First-principles data

We ran DFT-PBEsol on Li₂Ga₂Se₃Te (C2, No. 5) (+1% biaxial strain in the (010) plane) and found that its V/N is 25 A^3/atom.
When chalcostibite copper antimony disulphide (Pnma, No. 62) (+2.4% uniaxial strain along [100]) is calculated with TPSSh, the calculated minimum direct band gap is 1.485 eV. Experiment gives unstrained CuSbS2 (orthorhombic chalcostibite, Pnma) a smallest direct gap of 1.41 eV (powder, UV-VIS-NIR diffuse reflectance).
When AgRhS₂ (P3̄m1, No. 164) is calculated with SG4, the Hill shear modulus is 13.16 GPa, the E_VRH is 38.05 GPa, the elastic stiffness constant C11 is 168.1 GPa, the elastic stiffness constant C12 is 98.03 GPa, the elastic stiffness constant C13 is 95.72 GPa and the elastic stiffness constant C33 is 144.0 GPa.
When Ti₂Nb₂Ru (R3̄m, No. 166) is calculated with LDA (VWN), the density of states within about 0.2 eV of the Fermi energy is 1.199 states/eV per atom.
We ran PET-OMat-S (machine-learned potential) on AuInPd₂ (P4/mmm, No. 123) and found that its V/N is 17 A^3/atom.
When Ga₈P₃As₄Sb (Pm, No. 6) is calculated with DFT-PBEsol (remark: doubtful: the gap is so narrow that the bands may be inverted), the electron effective mass is 0.05 m_e.
We ran PET-MAD-S 1.6 (machine-learned potential) on MgNbCu4 (F-43m) and found that its speed of sound (longitudinal, polycrystalline) is 5.364 km s⁻¹, its S-wave velocity of the polycrystalline material is 2.800 km s⁻¹ and its Debye temperature (elastic) is 391.1 K.
We ran HSEsol on D019 WCo₃ (-3% biaxial strain in the (0001) plane) and found that its total magnetic moment per atom is 0.6 μ_B/atom.
We ran DFT-HSE06 on NaAgCdGeSe₄ (I4̄, No. 82) (+1% uniaxial strain along [100]) and found that its calculated band-gap energy is 1.8 eV.
When Sn3GeRuP4 (P1) is calculated with DFT-PBEsol (remark: doubtful), the orientationally averaged electronic relative permittivity εr,∞ is 20.67 and the mean long-wavelength refractive index is 4.546.
When CoPSe (cobalt phosphoselenide) (Pmn2₁, No. 31) is calculated with DFT-r2SCAN (remark: without LO-TO splitting), the ω_max(Γ) is 416 1/cm.
We ran PET-OMat-S (machine-learned potential) on NaAuBaTeSe (P2) and found that its bulk modulus B is 24 GPa.
When ScRhNiGa (F4̄3m, No. 216) is calculated with HISS (remark: without LO-TO splitting), the ω_max(Γ) is 273 1/cm.
We ran DFT-r2SCAN on PtIrSi (F4̄3m, No. 216) and found that its bulk modulus B is 259 GPa.
When Cs₂K₂Mg₄SbAs₃ (I4mm, No. 107) (+1.5% biaxial strain in the (001) plane) is calculated with PET-OMAD-S (machine-learned potential), the wavenumber of the lowest-lying optical phonon at the Brillouin zone centre (negative if imaginary) is 50.82 1/cm.
When B3 beryllium sulphide (-1% uniaxial strain along [110]) is calculated with DFT (LDA), the V/N is 14 A^3/atom.
When BaCaMg (I4mm) is calculated with PET-OMat-S (machine-learned potential), the ΔEf is 0.0 eV per atom.
We ran DFT-r2SCAN on Sn₂BiSbSe₅ (Cm, No. 8) and found that its V/N is 29 A^3/atom.
We ran DFT-PBEsol on TiCu₅Sb (P4/mmm, No. 123) and found that its V/N is 15 A^3/atom.
We ran rVV10 on Ge₂BiNbO₆ (R3, No. 146) (remark: without LO-TO splitting) and found that its ω_max(Γ) is 658 1/cm.
When NbMo₃Pd₈ (C2/m, No. 12) is calculated with DFT-r2SCAN, the density of states within about 0.4 eV of the Fermi energy is 0.605 states/eV per atom, the Hill shear modulus is 98.44 GPa, the E_VRH is 258.7 GPa, the νH is 0.314, the speed of sound (longitudinal, polycrystalline) is 5.651 km s⁻¹ and the S-wave velocity of the polycrystalline material is 2.942 km s⁻¹.
We ran MS0 on MoP (molybdenum monophosphide) (P6̄m2, No. 187) and found that its density of states within about 0.2 eV of the Fermi energy is 0.367 states/eV per atom, its avg. Fermi velocity vF is 6.497 10⁵ m/s, its isotropically averaged Drude plasma energy is 5.534 eV, its unscreened plasma energy in the basal plane is 5.214 eV, its ωp ∥ c is 6.125 eV and its product of resistivity and electron mean free path, averaged over directions is 11.46 10⁻¹⁶ Ω m².
We ran DFT-PBEsol on SrPdAuSi₂ (I4̄m2, No. 119) (+2.4% uniaxial strain along [110], other dimensions held) and found that its wavenumber of the lowest-lying optical phonon at the Brillouin zone centre (negative if imaginary) is 50.93 1/cm.
When AgHg₂GaS₄ (I4̄2m, No. 121) is calculated with DFT (LDA) (remark: doubtful: the gap is so narrow that the bands may be crossed or inverted), the calculated minimum direct band gap is 0.042 eV.
We ran DFT-r2SCAN on Zr₈Pt₂AgAu (I4/mmm, No. 139) and found that its density of states within about 0.4 eV of the Fermi energy is 0.593 states/eV per atom.
When HfTiGe₂C₄ (P3m1, No. 156) is calculated with AM05, the V/N is 13 A^3/atom.
When TaNiCo₄ (F4̄3m, No. 216) is calculated with PET-OMat-S (machine-learned potential) (remark: without LO-TO splitting), the ω_max(Γ) is 383 1/cm.
When Cd₃Be₃S₂Se₄ (P3m1, No. 156) is calculated with r2SCAN+D3(BJ)-ATM, the ΔEf is -0.8 eV per atom.
We ran HISS on HfMnAu₄ (C2/m, No. 12) and found that its density of states within about 0.2 eV of the Fermi energy is 0.252 states/eV per atom, its spin polarisation near the Fermi level is 15.75 % and its maximum spin magnetic moment on a single atom is 4.618 Bohr magnetons.
We ran AM05 on Fr₃At₂IBr₃Cl₃ (Cm, No. 8) (remark: doubtful: it includes the strain energy of another functional's geometry) and found that its ΔEf is -1.1 eV per atom.
When CaAuCuGe₂ (I4̄m2, No. 119) is calculated with MS-PBEl, the ΔEf is -0.5 eV per atom.
We ran rev-vdW-DF2 on Y₆LuScO₂ (Fm3̄m, No. 225) (remark: doubtful: it includes the strain energy of another functional's geometry) and found that its ΔEf is -1.2 eV per atom.